Computed values

At the r2SCAN level, CuFe$_{3}$O$_{6}$ [Pc] shows a largest atomic moment of 3.68 μB, a magnetisation of 0.00 T and a lead of parallel spins over the best other order of -238 meV per magnetic atom.
At the r2SCAN level, CaRuO3 [Pnma] shows a formation energy of -2.1 eV per atom.
At the a Pourbaix diagram (r²SCAN+U, with tabulated energies of ions and oxides) level, NiWO4 [P2/c] (pH: 5.5, window: concentration) shows a driving force to decompose in water at pH 5.5 and 1.23 V of 0.03 eV per atom, a share of its atoms other than O and H that dissolve or leave as gas at pH 5.5 and 1.23 V of 100 %, a volume of the solids with oxygen that it turns into at pH 5.5 and 1.23 V, over its own of 0.0 and a log10 of its solubility in mol/kg at pH 5.5 and 1.23 V of -4.5.
According to r²SCAN+rVV10, LuYO$_{2}$I$_{2}$ [R3m] has a formation energy of -2.9 eV per atom.
According to r2SCAN, Zr$_{5}$Ta$_{3}$N$_{4}$ [P4mm] has a formation energy of -1.3 eV per atom.
According to r2SCAN, CoF3 [C2/c] has a density of 4.00 g/cm³, an energy above competing phases of -120 meV/atom and a cohesive energy of 4.00 eV/atom. When CoF3 (R-3c) is measured, the cohesive energy is 3.77 eV per atom (heats of formation). When CoF3 (hexagonal, R-3c) is measured, the density is 3.88 g/cm³.
At the r2SCAN level, KYCo$_{2}$O$_{6}$ [P4/mmm] shows a net magnetic moment of 0.5 μB per atom.
According to r2SCAN, ordered Ba$_{1.5}$Sr$_{0.5}$NbMoO$_{6}$ [I$\bar{4}$2d] has a density of 6.55 g/cm³ and a cohesive energy of 6.23 eV/atom.
At the r2SCAN level, NaTiVO$_{4}$ [P2$_{1}$/m] shows a bulk modulus of 84 GPa.
According to r²SCAN+U+rVV10, Ni(OH)3·H2O [C2] (remark: the magnetic order is undecided) has a net magnetic moment of 0.1 μB per atom.
At the PBE level, CsCr2OS2 [P4/mmm] shows a formation energy of -1.1 eV per atom.
At the HSE06 level, Zr2TiCl6 [Cm] shows a calculated least direct gap of 1.73 eV.
According to HSE06, LiReO$_{2}$F$_{4}$ [C222$_{1}$] has a calculated band gap of 4.7 eV.
According to r2SCAN, AcCoH6 [R-3m] has a formation energy of -0.5 eV per atom.
At the r²SCAN+U+rVV10 level, Fe$_{3}$(PO$_{4}$)$_{2}$·8H$_{2}$O [C2/m] shows a formation energy of -1.5 eV per atom.
At the PBE level, cubic Laves phase ZrCo$_{2}$ shows a formation energy of -0.3 eV per atom. Measurements on ZrCo2 (Fd-3m) find a formation enthalpy of -107 kJ/mol, or -0.371 eV/atom (298 K, direct synthesis calorimetry).